First-principles data

SG4 predicts that LuCu₇O₁₂ [Im3̄] has a V/N of 9 Å^3/atom.
DFT (PBEsol) predicts that Na₄Ag₂I₅Cl [C2/m] has a ΔHf of -1.1 eV atom⁻¹.
GW (G₀W₀@HSE06) predicts that KTlO [C2/m] (+1.6% uniaxial strain along [100], other dimensions held) has a calculated minimum direct band gap of 2.963 eV.
DFT (PBEsol) predicts that PtPd2In [P4/mmm] has a V/N of 16 Å^3/atom.
DFT (PBEsol) gives CrPt2Ag [P4/mmm] a density of states within about 0.4 eV of the Fermi energy of 0.640 states/eV per atom, a G_VRH of 91.83 GPa, a Young's modulus (Voigt–Reuss–Hill average) of 239.6 GPa, a max. atomic spin moment ms of 2.029 μB, a Poisson's ratio from the Hill-averaged bulk and shear moduli of 0.305 and a longitudinal wave speed cL in a polycrystal of 4.569 km/s.
r2SCAN+SOC gives YZnSb [P6₃/mmc] a density of states within about 0.4 eV of the Fermi energy of 0.529 states/eV per atom.
DFT (PBEsol) predicts that MnPdNi₄ [F4̄3m] (spins up-up-down-down) has a magnetic moment per atom of 0.0 Bohr magnetons per atom.
mBEEF predicts that Mn8P2Sb5As [Cm] (remark: doubtful: it includes the strain energy of another functional's geometry) has a ΔHf of 0.0 eV atom⁻¹.
DFT (PBEsol) predicts that Pd₃Co₄Ru [Cm] has a ΔHf of 0.1 eV atom⁻¹.
sX-LDA gives InAlSe2 [Cm] a calculated minimum direct band gap of 1.333 eV.
DFT (r2SCAN) predicts that In₄Al₂Sb₃As₃ [P4̄m2] (+1.2% biaxial strain in the (001) plane) has a median optical transition energy of 3.636 eV, an energy relative to the unstrained structure of 2.069 meV/atom and a mean in-plane normal stress in the tension-positive convention of 0.922 GPa.
SCAN predicts that V₂AlC MAX phase [P6₃/mmc] (remark: doubtful: it includes the strain energy of another functional's geometry) has a ΔHf of -0.6 eV atom⁻¹. As measured, V2AlC (P63/mmc) has a formation enthalpy of -188 kJ/mol (give or take 0.037, at 298 K, from a reaction's equilibrium temperature).